{"formula": "lithium gallium diselenide (LiGaSe2)", "sg": "R3m, #160", "expt.": "LiGaSe2 (Pna21): volume 22.98 Å³/atom (diffraction)", "xc": "DFT-PBE", "cell volume per atom [A^3/atom]": 24.3}
{"formula": "Ag3PS4", "sg": "Pmn21", "case": "(100) surface, 7.5 Å film", "expt.": "bulk Ag3PS4 (Pmn21): optical gap 2.43 eV (at room temperature, by diffuse reflectance)", "xc": "LAK", "calculated direct band gap [eV]": 2.696}
{"formula": "Ti2TaVSi4", "sg": "Pmmm", "xc": "DFT-PBEsol", "a-axis lattice constant [Å]": 3.480, "lattice parameter b [Å]": 4.333, "c-axis lattice parameter [Å]": 7.477, "D_calc [g/cm^3]": 6.481, "mean distance to the closest neighbouring atom [Å]": 2.534, "average distance from V to its 12 nearest neighbors [Å]": 2.705}
{"formula": "cobalt(II,III) sulfide (Co3S4)", "sg": "I41/amd, #141", "case": "neutral Co antisite on the S site, 28-atom supercell", "xc": "DFT-PBEsol", "average outward movement of the atoms coordinating the defect site [Å]": 0.071, "largest host-atom relaxation distance [Å]": 0.083}
{"formula": "Sn3SiGe4", "sg": "P3m1", "case": "neutral Ge vacancy (site 3 of 4), 32-atom cell", "xc": "DFT-PBE", "average outward movement of the atoms coordinating the defect site [Å]": -0.308, "largest host-atom relaxation distance [Å]": 0.608}
{"formula": "CGeSiSn", "sg": "R3m, #160", "xc": "optB86b-vdW", "N(E) within ~0.2 eV of E_F [states/eV per atom]": 0.048}
{"formula": "β-trigermanium tetranitride", "case": "(0001) slab, 7.7 Å slab", "xc": "DFT-PBE", "EA [eV]": 5.09}
{"formula": "AsGa3PSb", "sg": "P3m1, #156", "case": "(11-20) slab, 4.1 Å slab", "xc": "DFT-PBE", "calculated band gap E_g [eV]": 1.55}
{"formula": "Ba2CuHgS4", "sg": "P4/mmm, #123", "case": "Bi-on-Hg substitution, substituted fraction x = 1/4", "xc": "DFT-PBEsol", "remark": "doubtful", "substitution energy E_sub [eV]": 0.82}
{"formula": "O6SiTi2", "sg": "C2, #5", "xc": "revPBE", "calculated band gap E_g [eV]": 3.71}
{"formula": "SnGeO4", "sg": "P21/c", "case": "(001) surface, 5.0 Å film", "xc": "DFT-PBE", "IP [eV]": 7.38}
{"formula": "Pd4Se", "sg": "P-421c, #114", "case": "(001) slab, 8.5 Å slab", "xc": "DFT-r2SCAN", "N(E) within ~0.2 eV of E_F [states/eV per atom]": 0.658}
{"formula": "zinc germanium diarsenide (ZnGeAs2)", "sg": "R3m, #160", "case": "neutral As antisite on the Ge site, relative to the pure elements, supercell of 28 atoms", "xc": "DFT-PBE", "remark": "doubtful: it includes the strain energy of another functional's geometry", "defect formation energy [eV]": 0.83}
{"formula": "iridium disulphide (IrS2)", "sg": "Pa-3, #205", "case": "(001) slab, 11.3 Å slab", "xc": "DFT-PBEsol", "mean distance to the closest neighbouring atom [Å]": 2.304, "film thickness (nucleus to nucleus) [Å]": 9.883, "separation of the closest pair of atoms [Å]": 2.290}
{"formula": "sapphire (aluminum(III) oxide)", "case": "Zr-on-Al substitution, substituted fraction x = 1/16", "xc": "AM05", "total spin moment per cell [Bohr magnetons]": 0.999, "maximum spin magnetic moment on a single atom [Bohr magnetons]": 0.666}
{"formula": "Ga3InS4", "sg": "P3m1, #156", "case": "P-on-S substitution (site 2 of 4), substituted fraction x = 1/16", "xc": "rev-vdW-DF2", "substitution energy E_sub [eV]": 1.74}
{"formula": "CNV2", "sg": "P4/mmm, #123", "case": "(110) slab, 4.1 Å slab", "xc": "DFT-PBE", "E_vac − E_F [eV]": 3.71}
{"formula": "PtY2Zn", "sg": "P4/mmm, #123", "case": "(110) slab, 5.0 Å slab", "xc": "DFT-PBEsol", "N(E) within ~0.2 eV of E_F [states/eV per atom]": 0.933}
{"formula": "Ba5CdO6", "sg": "Pmmm, #47", "xc": "PBE+D3", "cell volume per atom [A^3/atom]": 19.9}
{"formula": "beta-ruthenium tetraphosphide", "sg": "P-1, #2", "case": "neutral P vacancy (site 6 of 6), 30-atom supercell", "xc": "DFT-PBE", "remark": "doubtful", "total spin moment per cell [Bohr magnetons]": 0.326, "maximum spin magnetic moment on a single atom [Bohr magnetons]": 0.066}
{"formula": "InN2Sc", "sg": "P3m1, #156", "xc": "MACE-MPA-0 (machine-learned potential)", "elastic constant C44 [GPa]": 42.95, "ν (Hill average)": 0.322, "longitudinal wave velocity of the polycrystalline aggregate [km/s]": 5.759, "v_t (polycrystal) [km/s]": 2.951, "Debye temperature Θ_D from the average sound velocity [K]": 397.1}
{"formula": "Mo3SSe5", "case": "two-dimensional crystal", "xc": "PW91", "remark": "doubtful", "EA [eV]": 4.22}
{"formula": "In2Ga2SSe3", "sg": "P3m1", "case": "As substituting for Se (site 2 of 3), 8.33% As", "xc": "HSE06+D3(BJ)-ATM", "calculated widest band gap in the vicinity of the Fermi level [eV]": 0.410, "calculated gap between the highest occupied and lowest unoccupied levels [eV]": 0.000}
{"formula": "PtCu", "case": "(11-20) film, about 10 Å thick ({110} on the underlying cubic axes), with Co for the outermost Cu", "xc": "DFT-r2SCAN", "net magnetization [μ_B/atom]": 0.38}